DFT results

RPBE predicts that B-type Sm2O3 has a volume per atom of 15.7 Å³ per atom. In experiments on it, the volume is 14.97 Å³/atom (diffraction).
r2SCAN0 predicts that Ni3V2O8 (Cmce) has a theoretical minimum direct band gap of 5.41 eV. Measurements on Ni3V2O8 (Cmce) find a band gap of 2.29 eV (Kagome staircase, single crystal, 300 K, optical absorption).
revPBE+D3 gives bcc Mo a volume per atom of 15.1 Å³ per atom. In experiments on it, the volume is 15.57 Å³/atom (diffraction).
vdW-DF-cx gives CsCl-type ZrIr a magnetic moment of 0.00 μB per atom.
HSE06+D3 gives tetragonal PbWO4 (remark: D3 may have made this false) an E_form of -1.87 eV/atom. In the lab, it shows a formation enthalpy of -1121 kJ/mol (298 K, Kubaschewski's thermochemical tables).
GGA-PBE gives KIO4 (I41/a) an E_form of -0.68 eV/atom. When it is measured, the formation enthalpy is -467.23 kJ/mol, or -0.80709 eV/atom (298 K).
HSE06+D3 predicts that hcp Ru (P6_3/mmc, hexagonal) has a bulk modulus B of 398 GPa. Measurements on it find a bulk modulus of 327.1 GPa.
RPBE gives Zn2Mo3O8 (P6_3mc, hexagonal) an E_form of -1.64 eV/atom.
LAK predicts that Mn3B4 (Immm, orthorhombic) has a spin moment per Mn atom of 2.78 Bohr magnetons. As measured, Mn3B4 (Immm) has an ordered moment of 0.44 μB (orthorhombic, for Mn, 4.2 K, Mn II site).
RPBE gives alpha-SnS (Pnma) a longitudinal velocity of sound of 1.98 km s⁻¹, a transverse sound speed cT of 1.30 km s⁻¹ and a Debye temperature of 123 K. In the lab, SnS (Pnma) shows a longitudinal speed of sound of 3715 m/s (ultrasonic pulse echo), a transverse speed of sound of 1701 m/s, or 1.701 km/s (ultrasonic pulse echo) and a Debye temperature of 270 K (orthorhombic, 80 K).
HSE06+D3 gives wurtzite AlN (P6_3mc, hexagonal) (remark: of the electrons alone, at long wavelengths) a RI of 2.03 and a linear birefringence of 0.0444. Experimentally, it has a refractive index of 2.15 (wurtzite, 300 K, infrared).
LAK predicts that marcasite-type FeSe2 (Pnnm) (remark: in its own antiferromagnetic order) has a magnetic moment of 0.00 μB per atom.
r2SCAN+D4 gives zinc-blende InAs an a of 6.088 Å. Measurements on it find a = 6.06 Å (cubic).
BLYP predicts that CsCl-type CsBr (Pm-3m) has a second-order elastic constant C33 of 23.7 GPa, a second-order elastic constant C44 of 2.4 GPa and a second-order elastic constant C66 of 2.4 GPa. In the lab, it shows a C44 of 7.521 GPa (300 K).
revPBE+D3 gives pretulite (ScPO4) a highest Γ-point phonon frequency including LO-TO splitting of 1171 cm-1.
r2SCAN+rVV10 gives hexagonal La2O2S (P-3m1) an E_form of -3.50 eV/atom. When it is measured, the formation enthalpy is -1724 kJ/mol, or -3.573 eV/atom (powder, average of compiled experimental values).